Calculated properties

Calculations on AuSn2Sr (space group Cmcm, orthorhombic) with PET-OMAD-S (machine-learned potential) yield an average volume per atom of 27 Å³ per atom. With MACE-MPA-0 (machine-learned potential), we obtain for delafossite silver aluminium oxide (space group R-3m, rhombohedral) an average volume per atom of 12 Å³ per atom. In experiments on AgAlO2 (P63/mmc), the volume is 11.09 Å³/atom (diffraction). With GGA-PBEsol, we obtain for C4LaY (space group P4/nmm, tetragonal) (superlattice with 2/2 periodicity) an average volume per atom of 15 Å³ per atom. Calculations on Ni2SbY (space group P6_3/mmc, hexagonal) with PET-OMat-S (machine-learned potential) yield an average volume per atom of 18 Å³ per atom. With PET-OMat-S (machine-learned potential), we obtain for CrTi2 (space group I4/mmm, tetragonal) an average volume per atom of 15 Å³ per atom. Calculations on Zr2PtCo3Si2Ge2 (space group Pm) (2 + 2 superlattice) with HISS yield an average volume per atom of 14 Å³ per atom. Calculations on MoNbS4 (space group R3m, rhombohedral) (superlattice with 1/1 periodicity) with r²SCAN+rVV10 yield an average volume per atom of 19 Å³ per atom. With OFR2, we obtain for zinc diarsenide (ZnAs2) (space group I4_122, tetragonal) an average volume per atom of 21 Å³ per atom. As measured, ZnAs2 (P21/c) has a volume of 23.29 Å³/atom (diffraction). Calculations on Ge2SSe3Sn2 (space group Pm, monoclinic) (superlattice with 2/2 periodicity) with rev-vdW-DF2 yield an average volume per atom of 25 Å³ per atom. Calculations on At4BaSr (space group P-3m1, trigonal) (superlattice with 2/2 periodicity) with PET-MAD-S 1.6+D3(BJ) (machine-learned potential) yield an average volume per atom of 51 Å³ per atom. Calculations on MgMnSe2 (space group P4/mmm, tetragonal) (superlattice with 3/3 periodicity) with GGA-PBEsol (remark: not the ground state) yield an average volume per atom of 19 Å³ per atom. With rMS-RPBEl, we obtain for BaC4Sr (space group Cm, monoclinic) (superlattice with 1/1 periodicity) an average volume per atom of 22 Å³ per atom. Calculations on Fe3MnZr4 (space group P4/mmm, tetragonal) with HSE yield an average volume per atom of 16 Å³ per atom. Calculations on Cr4In (space group I4/m, tetragonal) with r²SCAN (remark: not the ground state; doubtful) yield an average volume per atom of 13 Å³ per atom. Calculations on WB4 (space group Immm) with r²SCAN yield an average volume per atom of 9 Å³ per atom. Measurements on WB4 (P63/mmc) find a volume of 7.42 Å³/atom (diffraction). With PET-MAD-S 1.6 (machine-learned potential), we obtain for Cu2InLiPd2 (space group Imm2, orthorhombic) (superlattice with 1/1 periodicity) an average volume per atom of 15 Å³ per atom. Calculations on SiTi3 (space group Pmmn, orthorhombic) with r²SCAN yield an average volume per atom of 15 Å³ per atom. Calculations on BaCo2Fe2P4Sr (space group C222, orthorhombic) (superlattice with 1/1 periodicity) with SOGGA yield an average volume per atom of 16 Å³ per atom. With HISS, we obtain for CsNiS2 (space group R-3m, rhombohedral) an average volume per atom of 22 Å³ per atom. With GGA-PBEsol, we obtain for ScSeF (space group P4/nmm) an average volume per atom of 15 Å³ per atom. Calculations on alpha-cristobalite germanium oxide with PET-OMat-S (machine-learned potential) yield an average volume per atom of 16 Å³ per atom. In experiments on GeO2 (P42/mnm), the volume is 9.23 Å³/atom (diffraction). Calculations on BaCaCuGe3Zn4 (space group P-4m2, tetragonal) (superlattice with 2/2 periodicity) with PET-OMAD-S (machine-learned potential) yield an average volume per atom of 19 Å³ per atom. Calculations on wurtzite magnesium monoxide with optB86b-vdW yield an average volume per atom of 12 Å³ per atom. In the lab, MgO (Fm-3m) shows a volume of 9.34 Å³/atom (296 K, diffraction). Calculations on Mg4SSe3 (space group I-42m) with r²SCAN yield an average volume per atom of 25 Å³ per atom. Calculations on MoNi4V (space group Pmmn, orthorhombic) (superlattice with 2/2 periodicity) with GGA-PBEsol yield an average volume per atom of 11 Å³ per atom. Calculations on Al3CuTi2 (space group P-6m2, hexagonal) with MACE-MPA-0 (machine-learned potential) yield an average volume per atom of 15 Å³ per atom. With HSE, we obtain for ZrTiCo4 (space group F-43m) an average volume per atom of 12 Å³ per atom. Calculations on La2ZnCdSi2 (space group Imm2) (1 + 1 superlattice) with r²SCAN yield an average volume per atom of 24 Å³ per atom. Calculations on NbVCr4 (space group F-43m) (1 + 1 superlattice) with r²SCAN yield an average volume per atom of 13 Å³ per atom. With r²SCAN, we obtain for zirconium titanate (ZrTiO4) (space group P2_1/m, monoclinic) (superlattice with 4/4 periodicity) an average volume per atom of 13 Å³ per atom. With GGA-PBEsol, we obtain for AsInSZn (space group R3m, rhombohedral) an average volume per atom of 24 Å³ per atom. With LDA, we obtain for wurtzite InAs (space group P63mc) an average volume per atom of 27 Å³ per atom. Measurements on InAs (F-43m) find a volume of 27.79 Å³/atom (diffraction).